First-principles data

Cu₂Bi₂O₂SSe [P4mm] by rev-vdW-DF2 → computed smallest direct gap 0.540 eV; vs expt.: BiCuOS0.5Se0.5 (alloy, P4/nmm): band gap = 0.89 eV (infrared diffuse reflectance)
ScIn2Te4 [Imma] by SevenNet-l3i5 (machine-learned potential) → arithmetic mean of the Voigt and Reuss shear moduli 8.90 GPa, Hill Young's modulus EH 24.24 GPa, ν (Hill average) 0.362, longitudinal wave speed cL in a polycrystal 2.769 km s⁻¹, speed of sound (shear waves, polycrystal) 1.288 km s⁻¹, θD from elastic constants 132.4 K
intermetallic Rh₂Pt₇ [Fmmm] by HISS → density of states N(E) averaged over approximately EF ± 0.2 eV 1.041 states/eV per atom
Ru2NiAl3 [P4/mmm], on the lattice of Fe2NiAl3 by PBEsol → density of states N(E) averaged over approximately EF ± 0.2 eV 0.510 states/eV per atom
intermetallic RuNi₂Al₃ [P-3m1], (11-20) plane strained biaxially by +0.75% by r2SCAN → density of states N(E) averaged over approximately EF ± 0.2 eV 0.494 states/eV per atom, energy relative to the unstrained structure 1.509 meV/atom, mean in-plane stress σ∥ (positive = tensile) 2.546 GPa
ZrPoTe [P63mc] by LDA (VWN) → density of states N(E) averaged over approximately EF ± 0.2 eV 0.375 states/eV per atom
HfSiGe₂O₈ [P-1], P-1-ordered, unlike-pair fraction 50% by HSE06 → formation energy -2.4 eV atom⁻¹
FePt2Co [Pmmm] by HISS (remark: doubtful: the cell isn't fully relaxed) → V/N 14 Å³ per atom